Calculated properties

BeCd₃S₄ (I4̄2m), ε = +2% along [110], all other strain components zero
functional: AM05
calculated min. direct gap: 1.574 eV

Co₄MoRhRuTa (Amm2), -3% strain applied along the [100] axis
functional: r2SCAN meta-GGA
lattice constant a: 4.053 Å
lattice constant b: 5.300 Å
c lattice constant: 9.107 Å
ρ: 12.17 g/cm³
avg. NN distance r_NN: 2.503 Å
minimum distance from Mo to its nearest neighbors: 2.525 Å

AgCo₃NbNi (R3m)
functional: r2SCAN meta-GGA
DOS near E_F (about ±0.2 eV): 0.804 states/eV per atom
spin polarisation near the Fermi level: -32.56 %
highest spin magnetic moment among all atomic sites: 1.659 Bohr magnetons

FeIrZr₂ (P4/mmm)
functional: MACE-MPA-0 (machine-learned potential)
volume per atom: 17.3 Å3/atom

Ba₂InPSn (P2₁/m)
functional: DFT (PBEsol)
volume per atom: 32.5 Å3/atom

rutile O₂Sn (P4₂/mnm), +3% (100) biaxial strain
functional: AM05
volume per atom: 12.5 Å3/atom
observed: unstrained O2Sn (P42/mnm): volume = 11.97 Å³/atom (diffraction)

Al₄O₁₂Ti₂Zr (R3̄)
functional: DFT (PBEsol)
m_e*: 2.51 m_e

CrRuP (Pnma)
functional: DFT (PBEsol)
strong-absorption edge at α = 10 × 10⁴ cm⁻¹: 0.729 eV
reflectance at 589 nm: 60.58 %
n(589 nm): 4.042
extinction coefficient κ (λ = 589 nm): 3.949
n(193 nm): 1.869
extinction coefficient κ (λ = 193 nm): 2.113

Co₆Si₅Ti (Cmmm)
functional: r2SCAN meta-GGA
remark: doubtful
volume per atom: 10.9 Å3/atom

Ge₄SeTe₃ (Pm), -0.8% strain applied along the [100] axis
functional: r2SCAN meta-GGA
reciprocal of the direction-averaged inverse hole effective mass: 0.123 m_e

CdHg₄S₂Se₄Zn (Cm), (100) biaxial strain, ε_∥ = +4.5%, ε_⊥ = 0
functional: PET-MAD-S 1.6 (machine-learned potential)
energy relative to the unstrained structure: 36.41 meV atom⁻¹
mean in-plane normal stress in the tension-positive convention: 4.328 GPa

CoGa₈La₂ (P4/mmm), -1% strain applied along the [100] axis
functional: PET-OMat-S (machine-learned potential)
volume per atom: 20.1 Å3/atom

Cu₃Mg₂O₆Zn (Pm)
functional: r²SCAN+rVV10
ρ: 5.726 g/cm³
avg. NN distance r_NN: 1.961 Å
lattice constant a: 3.100 Å
lattice constant b: 4.053 Å
c lattice constant: 9.297 Å
β angle of the conventional unit cell: 95.91 degrees

Ba₂HfO₆Ta (P4/mmm), (110) biaxial strain, ε_∥ = +2%, ε_⊥ = 0
functional: BLYP
DOS near E_F (about ±0.2 eV): 0.252 states/eV per atom

Ge₂Y (I4₁/amd), -2% (001) biaxial strain
functional: DFT-LDA
calculated bandgap energy: 0.00 eV
observed: unstrained Ge2Y (Cc (tetragonal), I41/amd): band gap = 0 eV (a metal, no gap)

orthorhombic perovskite InLaO₃, -1.2% (001) biaxial strain
functional: DFT (PBEsol)
m_e*: 0.48 m_e